Ge3SSeTe [Cm] / PET-OMAD-S (machine-learned potential) / volume 22.7 Å³ per atom
GaAlAs2 [R3m] / PBEsol / volume 22.8 Å³ per atom
Co3Pt2Cu3Al8 [Pmm2] / PBEsol / volume 12.6 Å³ per atom
IrNiSi2 [Pmc2_1] / MACE-MPA-0 (machine-learned potential) / volume 13.3 Å³ per atom
Fe3Au5 [P2/m] / EAM (force field) / volume 14.9 Å³ per atom
WMo [Cmmm] / CHGNet 0.3.0 (machine-learned potential) / volume 16.1 Å³ per atom
In2AlAs2Sb [Imm2] / SevenNet-l3i5+D3(BJ) (machine-learned potential) / volume 28.7 Å³ per atom
WZ indium(III) phosphide / PBE+D3 / volume 26.4 Å³ per atom [experiment: InP (F-43m): volume = 25.03 Å³/atom (diffraction)]